Simulation summary

When VCsI3 (P63/mmc) is measured, the volume is 38.72 Å³/atom (diffraction). Within r²SCAN+D3(BJ)-ATM, VCsI3 in P6_3/mmc, hexagonal (remark: not the ground state) is found to have an average volume per atom of 39 Å³ per atom.